Computed values

CaAg2SnS4 (100) [I-42m], 12.2 Å film by hybrid DFT (HSE06) -> computed lowest direct band-gap energy E_dir 2.503 eV
V4Mn3Mo [Im-3m] by DFT (PBEsol) -> formation energy -0.23 eV atom⁻¹
CoPS (100) [Pca21], 5.3 Å film by SevenNet-0 (machine-learned potential) -> surface energy γ 0.77 J m⁻²
BaCaCoWO6 [F-43m] by HSE03 -> net spin moment 0.30 Bohr magnetons per atom
V7Pt (100) [I4/mmm], 8.4 Å film by DFT (PBEsol) -> mean density of states in a window of roughly ±0.2 eV centred on E_F 1.099 states/eV per atom
β-cristobalite SiO2 [I-42d] by WC -> formation energy -2.71 eV atom⁻¹ [experiment: SiO2 (α-tridymite): formation enthalpy = -909.06 kJ/mol (298 K)]
In7GaAs7Sb [Cm], neutral In-on-As antisite (site 5 of 5), 32-atom cell, from the pure elements by hybrid DFT (HSE06) (remark: doubtful: it includes the strain energy of another functional's geometry) -> E_form 2.53 eV
Hf2Zr2Ti3N7 [R3m] by PBEsol+DMFT -> largest screened d-shell local moment in the paramagnetic phase 0.099 μB, highest instantaneous on-site magnetic moment of the d electrons 1.432 μB
Mg2STe [R3m], neutral Mg vacancy (next to 3 S and 1 Te), 64-atom cell, from the pure elements by PBEsol+D3(BJ) (remark: doubtful: it includes the strain energy of another functional's geometry) -> E_form 4.44 eV
In2GaN3 [P31m], neutral Ga vacancy, 36-atom cell by HLE17 -> photon energy at which the absorption coefficient reaches 10 μm⁻¹ 2.269 eV, power reflection coefficient at 589 nm 18.27 %, real refractive index (589 nm) 2.418, extinction coefficient at 589 nm 0.389, real refractive index (193 nm) 2.010
HfCu2In [Fm-3m] by DFT (r2SCAN) -> unit-cell parameter a 6.349 Å, crystal density 10.91 g/cm3, average nearest-neighbor distance 2.749 Å, minimum atomic pair distance r_min 2.749 Å [experiment: a = 6.351 Å (single crystal, single-crystal X-ray diffraction)]
LaYCu2 [P4/mmm], neutral yttrium vacancy defect, 32-atom cell, from the pure elements by DFT (PBEsol) -> E_form 2.09 eV
ordered Sb2S1.5Se1.5 [Pmc21], freestanding sheet, 2 layers by r2SCAN+D3(BJ) -> directionally averaged hole effective mass (harmonic mean) 0.876 mₑ
TaAs2 [C2/m], neutral phosphorus interstitial, 36-atom cell, As-rich by DFT (PBEsol) -> E_form 4.09 eV
ordered Ga0.5Al0.5Bi [R3m], neutral hydrogen interstitial, 28-atom cell by DFT-LDA -> mean density of states in a window of roughly ±0.4 eV centred on E_F 0.128 states/eV per atom
CaSc2Pt3 (101) [P4/mmm], 12.4 Å film by r2SCAN+SOC (remark: doubtful: it includes the strain energy of another functional's geometry) -> surface energy γ 1.61 J m⁻²
Ca2Mg6Y (10-10) [P6/mmm], 7.9 Å film by optPBE-vdW (remark: doubtful: it includes the strain energy of another functional's geometry) -> surface energy γ 0.72 J m⁻²
TaMo3C2N2 (11-20) [P-6m2], 7.2 Å film by vdW-DF-cx -> work function 4.18 eV
Ba2CdWO6 [I4/m], barium-site calcium, 1 in 6 by hybrid DFT (HSE06) -> unit-cell parameter a 5.871 Å, c-axis length 8.345 Å, relative variation of the volume per atom -1.649 %
Ce5Fe2B6 [R-3m] by DFT (r2SCAN) -> unit-cell parameter a 5.385 Å
Ta3Nb2Au [P4/mmm], neutral niobium on the gold site, 24-atom cell, from the pure elements by hybrid DFT (HSE06) (remark: doubtful: it includes the strain energy of another functional's geometry) -> E_form -0.14 eV
LuPO4 [P4/nbm] by MACE-MPA-0 (machine-learned potential) -> Hill-averaged shear modulus G_H 69.21 GPa, modulus of elasticity (Hill average) 181.8 GPa, c11 198.7 GPa, c12 157.7 GPa, c13 110.3 GPa, c33 316.2 GPa [experiment: LuPO4 (I41/amd): shear modulus = 73.3 GPa (Hill average of elastic constants measured by Brillouin scattering), Young's modulus = 192.1 GPa (Hill average of elastic constants measured by Brillouin scattering)]
YTi2Rh2 [I4/mmm], neutral hydrogen interstitial, 25-atom cell by r2SCAN+D3(BJ)+SOC -> mean density of states in a window of roughly ±0.4 eV centred on E_F 0.830 states/eV per atom
SrRh2O6 (11-20) [P-31m], 5.2 Å film by r2SCAN+D3(BJ)-ATM -> computed band gap 0.73 eV